Computed values

- AgScTe2 [P3m1, no. 156]: r²SCAN mean atomic volume 29 Å^3/atom
- GaRbGeBr2Cl4 [C2, no. 5]: PBEsol mean atomic volume 31 Å^3/atom
- AlRu4Mo3 [Cmmm, no. 65]: SevenNet-0 (machine-learned potential) mean atomic volume 15 Å^3/atom
- CsLiI2 [P4/nmm]: GAM mean atomic volume 45 Å^3/atom
- RhAuMg2 [P4/mmm, no. 123]: optB88-vdW mean atomic volume 16 Å^3/atom
- AgInCu [P21/m, no. 11]: r2SCAN+SOC mean atomic volume 17 Å^3/atom
- Ag2CaSiSe3S [P1, no. 1]: MACE-MPA-0 (machine-learned potential) mean atomic volume 25 Å^3/atom
- SnGe [Pmna, no. 53]: r²SCAN mean atomic volume 29 Å^3/atom
- InNi2Ta [Fm-3m, no. 225]: MACE-MPA-0 (machine-learned potential) mean atomic volume 15 Å^3/atom
- AlGaN2 [P-4m2, no. 115], at 7.5 GPa: PET-MAD-S 1.6+D3(BJ) (machine-learned potential) mean atomic volume 10 Å^3/atom
- HfBi2CaO6 [R3, no. 146], at 6 GPa: r²SCAN mean atomic volume 14 Å^3/atom
- Mo2WTa [C2/m, no. 12]: r2SCAN+D3(BJ)-ATM+SOC mean atomic volume 16 Å^3/atom
- HgMgNaSb [F-43m, no. 216]: PET-OMAD-S (machine-learned potential) mean atomic volume 23 Å^3/atom
- NiB4 [R-3m, no. 166], -2% biaxial strain in the (0001) plane: r²SCAN mean atomic volume 7 Å^3/atom
- Ag5Sn [C2], -2% biaxial strain in the (100) plane: LDA mean atomic volume 17 Å^3/atom
- AgInTe2 [P-4m2]: PBEsol mean atomic volume 33 Å^3/atom; vs measured: AgInTe2 (I-42d): volume 33.02 Å³/atom (diffraction)
- CuScMg [Cmcm, no. 63]: MACE-MPA-0 (machine-learned potential) mean atomic volume 19 Å^3/atom
- YKS2 [R-3m, no. 166]: r2SCAN+D3(BJ)-ATM mean atomic volume 25 Å^3/atom; vs measured: volume 25.54 Å³/atom (293 K, diffraction)
- wurtzite magnesium telluride [P63mc, no. 186], at 1 GPa: PBEsol mean atomic volume 33 Å^3/atom; vs measured: MgTe (P63mc) at ambient pressure: volume 32.42 Å³/atom (diffraction)
- Ni2Rh3Ca2B4 [Fmmm, no. 69]: r2SCAN+rVV10 mean atomic volume 13 Å^3/atom
- rubidium hexachlorozirconate (Rb2ZrCl6) [R-3, no. 148]: vdW-DF-cx mean atomic volume 28 Å^3/atom; vs measured: Rb2ZrCl6 (Fm-3m): volume 29.29 Å³/atom (diffraction)
- GaInAlCo4Ge [Pmm2, no. 25]: r²SCAN mean atomic volume 13 Å^3/atom
- Mg5S4Se [C2/m, no. 12]: PBEsol mean atomic volume 18 Å^3/atom
- Ru2ZrHfSb2 [P-4m2, no. 115]: r²SCAN mean atomic volume 21 Å^3/atom